Computed values

Within r²SCAN, Sc2FeIr5B2 (P4/mbm) is found to have a net spin moment of 0.46 μB/atom.

hexagonal intermetallic Ba₂Mg₁₂Zn₇ (P6̄) was studied in r²SCAN, where its D_calc equals 3.56 g/cm^3, its decomposition energy ΔEd (compound minus competing phases) equals 40 meV atom⁻¹, its cohesive energy per atom equals 1.77 eV per atom and its density of states at the Fermi level equals 0.42 per eV per atom.

orthorhombic DyWB₄ (dysprosium tungsten boride) (Pbam) was studied in HSE (remark: 4f moments left out), where its net spin moment equals 0.00 μB/atom.

brownmillerite Sr₂MnGaO₅ was studied in r²SCAN, where its average volume per atom equals 13.3 A^3/atom. When it is measured, the volume is 13.46 Å³/atom (diffraction).

tetragonal ordered Cd₀.₂₅Zn₀.₇₅Se (I4̄2m) was studied in HSE, where its calculated minimum direct band gap equals 2.11 eV and its calculated energy gap including spin-orbit interaction equals 1.97 eV. As measured, Cd0.25Zn0.75Se (alloy, F-43m) has a band gap of 2.46 eV (film, 15 K, photoluminescence).

Within r²SCAN, the (100) surface of CaCuSi2 (P21/m) is found to have a r2SCAN-calculated fluorine adsorption energy ΔE_F of -2.595 eV.

A neutral S vacancy (V(S)) in orthorhombic Y₄SbS₂ (Cmcm) was studied in r²SCAN, where its change in net magnetic moment per vacancy equals 0.00 Bohr magnetons.

Within r2SCAN+rVV10, tetragonal In₂BiAs (indium bismuth arsenide) (I4̄2d) is found to have a net spin moment of 0.00 μB/atom.

Within r²SCAN, tetragonal UB₄ (uranium boride) (P4/mbm) is found to have an average volume per atom of 10.1 A^3/atom. Measurements on it find a volume of 9.96 Å³/atom (diffraction).

The (104) surface of Ti4WIr3 (I4/mmm) was studied in r²SCAN, where its work function Φ equals 3.90 eV.

Within HSE, rhombohedral KTlSrNb₆Cl₁₈ (R3) is found to have a net spin moment of 0.00 μB/atom.

Within r²SCAN, orthorhombic intermetallic Pr₂Ni₂Cd (Cmmm) (remark: 4f moments left out) is found to have a net spin moment of 0.00 μB/atom.

Within r2SCAN+rVV10, the (010) surface plane of monoclinic Na₂ZnSiO₄ (Pc) is found to have an ionization energy of 5.43 eV.

Within r²SCAN, triclinic Pm₁₆MoSe₇O₄₈ (P1̄) is found to have an average volume per atom of 13.1 A^3/atom.

Within r²SCAN, orthorhombic Dy₄Se₇ (dysprosium selenide) (Pban) is found to have an average volume per atom of 23.9 A^3/atom.

trigonal SrCo₂F₆ (strontium cobalt fluoride) (P3̄1m) was studied in r2SCAN+rVV10 (remark: the magnetic order is undecided), where its largest atomic magnetic moment equals 2.62 Bohr magnetons, its saturation magnetic polarisation Js equals 0.55 T and its energy advantage of parallel spin alignment over the best alternative arrangement equals 0.0 meV per magnetic atom.